{"formula": "Mg2Tl", "sg": "P-62m", "case": "(10-10) surface, 21.1 Å film", "xc": "HSE06", "E_vac − E_F [eV]": 3.84}
{"formula": "Pd3In (0001)", "sg": "No. 194", "case": "11.3 Å film", "xc": "PBEsol", "surface energy [J/m2]": 1.43}
{"formula": "IrRuRh3Pt2", "sg": "No. 8", "xc": "r2SCAN+SOC", "density of states N(E) averaged over approximately E_F ± 0.4 eV [states/eV per atom]": 1.217}
{"formula": "Ca4PdO6", "sg": "No. 167", "xc": "HSEsol", "computed widest gap in the density of states around E_F [eV]": 3.545, "computed energy of the lowest unoccupied state relative to the highest occupied state [eV]": 3.545}
{"formula": "tetragonal GeP (110)", "case": "12.5 Å film", "xc": "PBEsol", "density of states N(E) averaged over approximately E_F ± 0.2 eV [states/eV per atom]": 0.344}
{"formula": "Ca2Pt3AuGe4", "sg": "No. 21", "case": "substitutional indium on the germanium site (site 1 of 3), 1 in 12", "xc": "LDA", "density of states N(E) averaged over approximately E_F ± 0.4 eV [states/eV per atom]": 0.440}
{"formula": "Sc2CoSi2 (010)", "sg": "No. 12", "case": "7.8 Å film", "xc": "PBEsol", "surface energy [J/m2]": 2.20}
{"formula": "YInZnS3", "sg": "No. 63", "case": "neutral yttrium on the zinc site, 36-atom cell", "xc": "HSE06", "remark": "doubtful: two programs disagree under PBEsol", "computed widest gap in the density of states around E_F [eV]": 0.717, "total magnetic moment per cell [Bohr magnetons]": 1}
{"formula": "RhNiCu4 (110)", "sg": "No. 123", "case": "5.4 Å film", "xc": "r2SCAN", "spin polarization near the Fermi level [%]": -43.22, "largest on-site spin moment [Bohr magnetons]": 0.907}
{"formula": "cinnabar-type CdTe", "sg": "No. 152", "case": "substitutional nickel on the cadmium site, 1 in 12", "xc": "HSE06", "computed widest gap in the density of states around E_F [eV]": 0.960, "computed energy of the lowest unoccupied state relative to the highest occupied state [eV]": 0.960, "total magnetic moment per cell [Bohr magnetons]": 2, "largest on-site spin moment [Bohr magnetons]": 1.468, "observed": "undoped CdTe (phase not stated): band gap 1.5 eV (bulk crystal)"}
{"formula": "AgAlS2", "sg": "P3m1", "case": "Pt substituting for Al, 1 in 9", "xc": "r2SCAN", "length of lattice vector a [Å]": 3.522, "c-axis lattice parameter [Å]": 6.860, "average of the 6 shortest interatomic distances from the doping site [Å]": 2.441, "lattice volume change on a per-atom basis [%]": 0.414}
{"formula": "MgPb4Se5 (100)", "sg": "No. 12", "case": "6.1 Å film", "xc": "HSE06", "surface energy [J/m2]": 0.34}
{"formula": "α-Rb2Te (010)", "sg": "No. 62", "case": "11.0 Å film", "xc": "HSE06", "computed min. direct gap [eV]": 2.207}
{"formula": "MgYAl4 (100)", "sg": "No. 71", "case": "8.9 Å film", "xc": "r2SCAN", "density of states N(E) averaged over approximately E_F ± 0.2 eV [states/eV per atom]": 0.515}
{"formula": "PtPd6Au", "sg": "No. 123", "case": "substitutional iridium on the platinum site, 1 in 4", "xc": "r2SCAN", "substitution energy E_sub [eV]": 0.58}
{"formula": "Sr3PbTe4", "sg": "No. 123", "case": "neutral lead vacancy, 32-atom cell, from the pure elements", "xc": "HSE06", "remark": "doubtful: it includes the strain energy of another functional's geometry", "ΔE_f [eV]": 2.85}
{"formula": "Ga3AlP2Sb2", "sg": "No. 25", "case": "neutral antimony vacancy (next to 4 Ga), 32-atom cell", "xc": "r2SCAN", "mean outward NN displacement Δr around the defect [Å]": -0.201, "maximum host-atom displacement Δr_max [Å]": 0.649}
{"formula": "MnGa12", "sg": "No. 204", "xc": "PBEsol", "second-order elastic constant C44 [GPa]": 49.23, "largest on-site spin moment [Bohr magnetons]": 0.584, "Hill-averaged Poisson ratio": 0.239, "isotropic aggregate V_P [km s⁻¹]": 4.433, "S-wave velocity of the polycrystalline material [km s⁻¹]": 2.598, "Debye characteristic temperature from elastic data [K]": 340.7}
{"formula": "SnGe3RuP4", "sg": "No. 1", "xc": "r2SCAN", "CBM effective mass [m₀]": 0.23}
{"formula": "t-LaVO4", "case": "substitutional copper on the vanadium site, 1 in 6", "xc": "r2SCAN", "largest on-site spin moment [Bohr magnetons]": 1.156}
{"formula": "Ga2PAs", "sg": "No. 115", "case": "neutral gallium vacancy (next to 4 P), 32-atom cell", "xc": "PBEsol", "remark": "doubtful", "computed widest gap in the density of states around E_F [eV]": 0.894, "observed": "undoped Ga2PAs (alloy, F-43m): band gap 2.0 eV (300 K)"}
{"formula": "Sc2SbAsO8", "sg": "P-1", "xc": "SevenNet-l3i5 (machine-learned potential)", "bulk modulus B [GPa]": 170}
{"formula": "Nb5Pt", "sg": "No. 2", "xc": "r2SCAN", "bulk modulus B [GPa]": 199}
{"formula": "Sr2AgSbO6", "sg": "I4/m", "xc": "HSE06", "V/N [Å3/atom]": 13.4}